1. Sn₂CuPd₂Au (P3m1), uniaxial [1-100] strain of +0.5%: DFT (r2SCAN) average volume per atom 17.0 Å³/atom
2. alpha2-trititanium aluminide, biaxially strained by +2.4% in the (10-10) plane: DFT (r2SCAN) average volume per atom 17.1 Å³/atom [experimental value: unstrained Ti3Al (P63/mmc): volume 16.72 Å³/atom (300 K, diffraction)]
3. InRu₄Nb₃ (R-3m), biaxially strained by -0.75% in the (0001) plane: r²SCAN+D3(BJ)-ATM average volume per atom 15.6 Å³/atom
4. hcp copper (P6₃/mmc), biaxially strained by +4.5% in the (0001) plane: M11-L DOS within ~0.2 eV of E_F 0.275 states/eV per atom, average v_F 11.73 10⁵ m/s
5. Pt₂PdAsTe (P2₁/m): DFT (PBEsol) DOS within ~0.2 eV of E_F 0.487 states/eV per atom
6. PuF3 (P63/mmc): PBEsol+SOC (remark: doubtful: the gap is so narrow that the bands may be crossed or inverted) calculated energy band gap 0.02 eV
7. V4N (Pm-3m), +0.5% biaxial strain in the (110) plane: MACE-MPA-0 (machine-learned potential) average volume per atom 12.3 Å³/atom
8. Ti₄VS₆Se₄ (P3m1), at the lattice parameters of VSn₄S₆Se₄: HISS maximum local spin moment 1.978 μB